{"compound": "AgMoNi₂", "space_group": "Pmm2", "method": "MACE-MPA-0 (machine-learned potential)", "remark": "without LO-TO splitting", "highest Γ-point phonon frequency [cm⁻¹]": 219}
{"compound": "C40 Ge₂Ta", "system": "at 20 GPa", "expt.": "Ge2Ta (P6222) at ambient pressure: volume 15.79 Å³/atom (diffraction)", "method": "r2SCAN+SOC", "V/N [Å^3/atom]": 14.5}
{"compound": "NScSn", "space_group": "P6̄m2", "method": "HSE12s", "density of electronic states g(E) within roughly 0.2 eV on either side of the Fermi level [states/eV per atom]": 0.214}
{"compound": "AlCu₂Ni", "space_group": "F4̄3m", "method": "r²SCAN", "V/N [Å^3/atom]": 11.7}
{"compound": "SSc₃Se", "space_group": "P2/m", "method": "GGA-PBEsol", "formation energy per atom [eV/atom]": -1.46}
{"compound": "Al₄AsGaP₄", "space_group": "R3m", "method": "HSE", "calculated smallest direct gap [eV]": 2.692, "orientationally averaged effective hole mass (harmonic average) [m_e]": 0.341}
{"compound": "15R-SiC", "space_group": "R3m", "system": "+1.6% uniaxial strain along [11-20]", "expt.": "unstrained SiC (P3m1): volume 10.35 Å³/atom (diffraction)", "method": "non-SCC DFTB (tight binding)", "V/N [Å^3/atom]": 10.7}
{"compound": "AlGaS₈W₂", "space_group": "Cm", "method": "LDA", "V/N [Å^3/atom]": 17.3}
{"compound": "Ti₃Y", "space_group": "P6₃/mmc", "method": "GGA-PBEsol", "bulk resistivity at room temperature [μΩ·cm]": 71.6}
{"compound": "ScInAl2N4", "space_group": "P-4m2", "method": "HSE", "calculated E_gap [eV]": 3.09}
{"compound": "Cd₄GeO₈Sn", "space_group": "C2/m", "system": "+1.5% biaxial strain in the (010) plane", "method": "HSE12", "calculated smallest direct gap [eV]": 2.372, "energy difference ΔE with respect to the unstrained lattice [meV atom⁻¹]": 4.138, "average of the two in-plane principal stresses (tension taken as positive) [GPa]": 3.355}
{"compound": "MgSe₂", "space_group": "Pnnm", "method": "LDA", "calculated E_gap [eV]": 0.95}
{"compound": "Ti2Si", "space_group": "Immm", "method": "r²SCAN", "density of electronic states g(E) within roughly 0.2 eV on either side of the Fermi level [states/eV per atom]": 0.639, "average vF [10⁵ m/s]": 2.931, "orientationally averaged unscreened plasma frequency [eV]": 3.432, "bulk resistivity × MFP, directional mean [10⁻¹⁶ Ω m²]": 16.30}
{"compound": "CaCsF₄Rb", "space_group": "I4mm", "method": "PET-MAD-S 1.6 (machine-learned potential)", "V/N [Å^3/atom]": 20.6}
{"compound": "kesterite Cu₂GeS₄Zn", "space_group": "I4̄", "method": "r²SCAN", "remark": "without LO-TO splitting", "highest Γ-point phonon frequency [cm⁻¹]": 367}
{"compound": "Eu2PdPtGe6", "space_group": "Amm2", "method": "HSE", "formation energy per atom [eV/atom]": -0.66}
{"compound": "PtTi₂", "space_group": "I4/mmm", "method": "GAM", "remark": "without LO-TO splitting", "highest Γ-point phonon frequency [cm⁻¹]": 329}
{"compound": "MgO₃Zn₂", "space_group": "I4/mmm", "system": "at 6 GPa", "expt.": "MgO3Zn2 (alloy, P63mc): band gap 3.99 eV (film, optical transmission)", "method": "DD-RSH-CAM", "calculated smallest direct gap [eV]": 5.893}
{"compound": "Hf₅Se", "space_group": "C2/m", "method": "r²SCAN", "lowest zone-center optical phonon frequency (negative if imaginary) [cm⁻¹]": 41.49}
{"compound": "NiSi", "space_group": "Fm3̄m", "expt.": "NiSi (Pnma): volume 12.10 Å³/atom (diffraction)", "method": "PET-OMat-S (machine-learned potential)", "V/N [Å^3/atom]": 13.3}
{"compound": "Fe₃Ni₅", "space_group": "P2/m", "method": "PET-OMat-S (machine-learned potential)", "Debye temperature (elastic) [K]": 452.1}
{"compound": "HK₃O₄Se", "space_group": "P4̄3m", "method": "HSE06+BSE", "binding energy of the lowest zero-momentum exciton [eV]": 1.654, "lowest optically allowed excitonic transition energy [eV]": 3.427, "n at 589 nm including e–h interaction": 1.728}
{"compound": "Co₂NiPtSi₂", "space_group": "P4̄m2", "method": "HISS", "calculated E_gap [eV]": 0.00}
{"compound": "ZrTi2Ag", "space_group": "P4/mmm", "method": "MS-B86bl", "formation energy per atom [eV/atom]": -0.01}
{"compound": "Ag2SiTe3", "space_group": "Cmc21", "method": "r²SCAN", "V/N [Å^3/atom]": 30.5}
{"compound": "CsTiO6Cl", "space_group": "P312", "method": "PBEsol+DMFT", "maximum long-time d-shell magnetic moment in the paramagnetic phase [μ_B]": 0.000, "maximum short-time (τ = 0) d-shell moment [μ_B]": 1.152}
{"compound": "Ta5Fe", "space_group": "P4/mmm", "method": "r2SCAN+SOC", "magnetization M [μ_B/atom]": 0.10}
{"compound": "BGaInP₃", "space_group": "P3m1", "system": "+0.5% biaxial strain in the (0001) plane", "method": "HSE", "a-axis length [Å]": 3.761, "unit-cell parameter c [Å]": 9.367, "density [g/cm³]": 4.172, "average nearest-neighbor distance [Å]": 2.206, "minimum distance from In to its nearest neighbors [Å]": 2.440, "longest In–neighbour distance in the first coordination sphere [Å]": 2.512}
{"compound": "AgBiCu", "space_group": "I4mm", "method": "LDA", "calculated E_gap [eV]": 0.00}
{"compound": "CoZn", "space_group": "Pm-3m", "method": "HSE", "remark": "doubtful; without LO-TO splitting", "highest Γ-point phonon frequency [cm⁻¹]": 204}
{"compound": "CGe₃", "space_group": "R3̄m", "method": "GGA-PBEsol", "density of electronic states g(E) within roughly 0.2 eV on either side of the Fermi level [states/eV per atom]": 0.110, "polycrystalline shear modulus in the Voigt-Reuss-Hill approximation [GPa]": 49.89, "VRH-averaged elastic modulus E [GPa]": 124.3, "elastic stiffness c11 [GPa]": 133.5, "elastic stiffness c12 [GPa]": 47.10, "elastic stiffness c13 [GPa]": 39.43}
{"compound": "D022-Mn3Ga", "space_group": "I4/mmm", "system": "-1% uniaxial strain along [001]", "expt.": "unstrained Mn3Ga (I4/mmm): ordered moment 3 μB (powder, for Mn, neutron diffraction)", "method": "GGA-PBEsol", "density of electronic states g(E) within roughly 0.2 eV on either side of the Fermi level [states/eV per atom]": 0.876, "average vF [10⁵ m/s]": 2.769, "spin polarization near EF [%]": -48.05, "highest spin magnetic moment among all atomic sites [μ_B]": 2.547, "energy difference ΔE with respect to the unstrained lattice [meV atom⁻¹]": 0.471, "axial stress under uniaxial loading (tensile positive) [GPa]": -0.977}